Simulation summary

With DFT-PBEsol, we obtain for the Sb(Te) defect in a sheet of H1 I1 Te1 Zr1 (1 in 9) a net magnetic moment of the simulation cell (spin only) of 1 μ_B and a maximum local spin moment of 0.242 μ_B.
With PET-OMAD-S (machine-learned potential), we obtain for Sn2GeTeSe3 (space group Cm) a bulk modulus K of 44 GPa.
Calculations on the V(Al)⁰ defect (site 2 of 2) in rhombohedral Al6 As7 Ga1 (space group No. 146) (56-atom cell) with HSE06+SOC yield a computed largest Eg near the Fermi energy of 1.056 eV, a net magnetic moment of the simulation cell (spin only) of 2.947 μ_B, a maximum local spin moment of 0.288 μ_B and a maximum absolute local orbital moment of 0.006 μ_B.
Calculations on tetragonal Cu1 Mo2 Ru1 (space group No. 99) with HSE03 yield a D(E) averaged from about 0.4 eV below to about 0.4 eV above EF of 0.733 states/eV per atom.
With r2SCAN+D3(BJ)-ATM, we obtain for the monoclinic Ag4 In2 Zn1 (100) surface (space group No. 12) (5.8 Å film) a work function φ of 4.12 eV.
With DFT-r2SCAN, we obtain for tetragonal Fe4 Ni1 Pt5 (space group No. 123) a stiffness matrix element C13 of 174.2 GPa, a stiffness matrix element C33 of 307.2 GPa, a stiffness matrix element C44 of 109.4 GPa, a maximum local spin moment of 3.298 μ_B, a νH of 0.320 and a longitudinal sound velocity vl (polycrystalline) of 4.721 km/s.
Calculations on the Csᵢ⁰ defect in orthorhombic Cs2 Sb2 Ti1 (space group No. 72) (30-atom cell) with DFT-r2SCAN yield a net magnetic moment of the simulation cell (spin only) of 1 μ_B and a maximum local spin moment of 0.607 μ_B.
Calculations on the In(Zr) defect (15-fold site) in Mn5Si3-type Zr₅Si₃ (space group No. 193) (1 in 20) with r2SCAN+SOC yield a D(E) averaged from about 0.4 eV below to about 0.4 eV above EF of 0.517 states/eV per atom.
With MGGAC, we obtain for the Si(As) defect (site 2 of 4) in trigonal As4 Ga8 N3 Sb1 (space group No. 156) (8.33% Si) a D(E) averaged from about 0.4 eV below to about 0.4 eV above EF of 0.096 states/eV per atom.
With SevenNet-l3i5 (machine-learned potential), we obtain for the Zn(Al) defect in cubic Al1 Hf1 Li1 Pt1 (space group No. 216) (1 in 8) a substitutional energy of 0.41 eV.
Calculations on hexagonal As2 Ni1 Y2 (space group No. 194) with PET-OMat-S (machine-learned potential) yield an E_f of -1.26 eV/atom.
With DFT (LDA), we obtain for the tetragonal Al1 Co2 Ni1 Pt2 (110) surface (space group No. 99) (7.6 Å film) a computed Eg of 0.00 eV.
Measurements on BAs (F-43m) find a volume of 13.63 Å³/atom (diffraction). With DFT-HSE06, we obtain for wurtzite BAs an atomic volume of 13.6 Å³/atom.
With DFT-HSE06, we obtain for the V(N)⁰ defect (site 3 of 4) in trigonal C1 Mo4 N4 Ta1 (space group No. 156) (40-atom cell, from the pure elements) (remark: doubtful: it includes the strain energy of another functional's geometry) a formation energy of 0.65 eV.
Calculations on a sheet of InAlSe3 with DFT-HSE06 (remark: doubtful) yield a VBM depth below vacuum of 6.75 eV.
With DFT-r2SCAN, we obtain for orthorhombic Ir1 Pt1 Si2 Zr2 (space group No. 31) a D(E) averaged from about 0.4 eV below to about 0.4 eV above EF of 0.459 states/eV per atom.